Computed values

1. cubic ThAl3 [No. 221]: DFT (r2SCAN) enthalpy of formation -0.3 eV per atom [experiment: ThAl3 (P63/mmc): formation enthalpy -26.7 kcal/mol (298 K)]
2. orthorhombic Mg5Ag9 [No. 51]: DFT (r2SCAN) compression modulus 79 GPa
3. GaRhO3 [R-3]: DFT (r2SCAN) calculated density 7.19 g/cm³, energy above the convex hull of competing phases 70 meV/atom, cohesive energy of the solid 4.79 eV per atom
4. HfPd6Sn [P4/mmm], (001) surface: RPA, on RPBE's structures E_ads(H) from the RPA -0.39 eV, RPA adsorption energy of CO -0.75 eV, RPA relative adsorption energy E_ad(H) − E_ad(CO) 0.36 eV
5. hexagonal Mg4W3Mo2N10H2 [No. 194]: hybrid DFT (HSE06) calculated VBM–CBM gap 1.1 eV
6. NdYB2N4 [R32], (0001) surface: DFT (r2SCAN) surface energy 1.5 J m⁻²
7. RuC2O2I2 [P-1]: r2SCAN+rVV10 calculated density 4.25 g/cm³, cohesive energy of the solid 5.02 eV per atom
8. tetragonal V2W13MoSnAs [No. 107]: DFT (r2SCAN) cell volume per atom 16 Å3/atom
9. monoclinic Ta4Rh9Pt7 [No. 6], (101) slab: DFT (r2SCAN) surface energy 2.4 J m⁻²
10. orthorhombic CaSc2O3F [No. 63], (131) slab: DFT (PBEsol) surface energy 1.0 J m⁻²
11. niobium gallium carbide MAX phase [No. 194], (10-10) slab: DFT (r2SCAN) (remark: on (10−10), O next to Nb, H to Ga and Nb) DFT-r2SCAN reaction barrier for H2O dissociation from the adsorbed molecular precursor 0.48 eV, E_ads(dissociated H2O, adjacent fragments, r2SCAN) -1.65 eV, transition-state (TS) energy for H2O splitting at the r2SCAN level -0.31 eV
12. monoclinic PdTi39N40 [No. 8], neutral missing N atom (v_N): DFT (r2SCAN) net magnetic moment of the vacancy supercell relative to the pristine supercell 0.00 μB
13. Ta8Cu7Hg2 [I4/mmm]: DFT (r2SCAN) calculated density 14.29 g/cm³, energy above the convex hull of competing phases 110 meV/atom, cohesive energy of the solid 5.30 eV per atom, DOS at E_F 0.65 per eV per atom
14. hexagonal Ti4Nb2HgB10O2 [No. 187]: DFT (r2SCAN) calculated density 6.21 g/cm³, cohesive energy of the solid 6.47 eV per atom, DOS at E_F 0.235 per eV per atom
15. ZnBeF4 [I41/amd]: PBE0 calculated VBM–CBM gap 8.9 eV
16. ordered chalcopyrite zinc tin phosphide: r2SCAN+rVV10 calculated density 4.57 g/cm³, energy above the convex hull of competing phases -31 meV/atom, cohesive energy of the solid 3.32 eV per atom [experiment: density 4.52 g/cm³ (chalcopyrite, 298 K, X-ray)]
17. Ni3(BO3)2 [Pnnm], (101) surface, on: cation: r2SCAN+U ΔE_ads(H2O) at a metal/metalloid cation site -0.99 eV, ΔE_ads(NH3) at a metal/metalloid cation site -1.14 eV, adsorption energy difference (H2O minus NH3) at a metal or metalloid cation site 0.15 eV
18. orthorhombic ordered Ga0.75Al0.25N [No. 36], (110) slab: r2SCAN+rVV10 surface energy 2.2 J m⁻²
19. tetragonal Ni2Pt8Cu3Zn2Al [No. 123], (101) slab: RPBE ΔE_H (RPBE) -0.44 eV, energy of adsorption of OH (GGA-RPBE) 0.01 eV, RPBE adsorption energy of H relative to that of OH -0.45 eV
20. cubic Na3Ca12Bi4Se3Br9 [No. 223], (110) slab: DFT (r2SCAN) surface energy 0.5 J m⁻²
21. stetindite (cerium(IV) silicate): DFT (r2SCAN) compression modulus 168 GPa [experiment: bulk modulus 171 GPa (zircon, powder, 300 K, high-pressure synchrotron XRD)]
22. monoclinic Al2SeS2 [No. 9]: r2SCAN+rVV10 calculated density 2.92 g/cm³, energy above the convex hull of competing phases 20 meV/atom, cohesive energy of the solid 4.42 eV per atom
23. NaBiNiTeO6 [P21]: r2SCANh site magnetic moment (max.) 1.70 μB, J_s 0.00 T, E(lowest non-FM order) − E(FM) -6 meV per magnetic atom
24. rhombohedral Li2ZnF4 [No. 148]: a hybrid's calculation of manganese's light (HSE06 ΔSCF on r2SCAN+U's structure, scaled to measurement) photon energy of Mn(II) emission 1.94 eV
25. tetragonal BeZn2Si3As6 [No. 122]: a fit to the RPA's screening (on r2SCAN's bands) screening parameter μ 1.22 Å⁻¹
26. monoclinic CuSi2O5 [No. 12]: r2SCAN+U+rVV10 calculated VBM–CBM gap 2.5 eV
27. monoclinic CoTe3 [No. 10]: r2SCAN+rVV10 G 23 GPa, modulus of elasticity 59 GPa
28. Mg3Si4H4Br6 [P-3m1]: DFT (r2SCAN) compression modulus 16 GPa
29. monoclinic Cs6Cu12ScTi2Mo2ReTe8Se12S4 [No. 5]: DFT (r2SCAN) enthalpy of formation -0.7 eV per atom
30. wurtzite-stannite Cu2MgSiSe4: hybrid DFT (HSE06) calculated VBM–CBM gap 2.1 eV
31. tetragonal Hf2N2Po [No. 139]: DFT (r2SCAN) compression modulus 103 GPa
32. tetragonal Bi2PtO4 [No. 130]: r2SCAN+rVV10 calculated VBM–CBM gap 0.0 eV